DFT results

* orthorhombic SnTi2CaO6 in Pmc21, No. 26: hybrid DFT (HSE06) computed smallest direct band-gap energy Eg,dir 2.70 eV
* rhombohedral Fe8ThY3 in R3m, No. 160: DFT (r2SCAN) maximum atomic magnetic moment μ_max 2.61 Bohr magnetons, spontaneous magnetization 0.89 T, abs(P(EF)) 65 %, FM stabilisation energy against the most favourable competing order 74 meV per magnetic atom
* Ruddlesden-Popper Mn2Sr3O7: DFT (r2SCAN) volumetric mass density 5.59 g/cm3, energy relative to competing phases 13 meV/atom, cohesive energy of the solid 5.35 eV per atom
* Ag2HfTeO6 in R3: hybrid DFT (HSE06) computed band gap 2.35 eV
* orthorhombic GaHf2Si in Amm2, No. 38: DFT (r2SCAN) cell volume per atom 17.7 Å^3/atom
* tetragonal Mg2LaH7 in P41212, No. 92: DFT (r2SCAN) compression modulus 67 GPa
* trigonal BiTe in P-3m1, No. 164: optB86b-vdW cell volume per atom 34.7 Å^3/atom [expt.: volume 33.94 Å³/atom (diffraction)]
* rhombohedral GeAs2S6 in R3, No. 146: r²SCAN+rVV10 total magnetic moment per atom 0.00 Bohr magnetons per atom
* rhombohedral Au3Na3Sb2 in R-3m, No. 166: hybrid DFT (HSE06) computed band gap 0.00 eV
* orthorhombic GaPtEu in Pnma, No. 62: DFT (r2SCAN) total magnetic moment per atom 0.00 Bohr magnetons per atom
* hexagonal Al3AuTa2 in P63/mmc, No. 194: DFT (r2SCAN) cell volume per atom 15.8 Å^3/atom
* monoclinic ZnCuP2O7 in C2, No. 5: r²SCAN+U cell volume per atom 10.8 Å^3/atom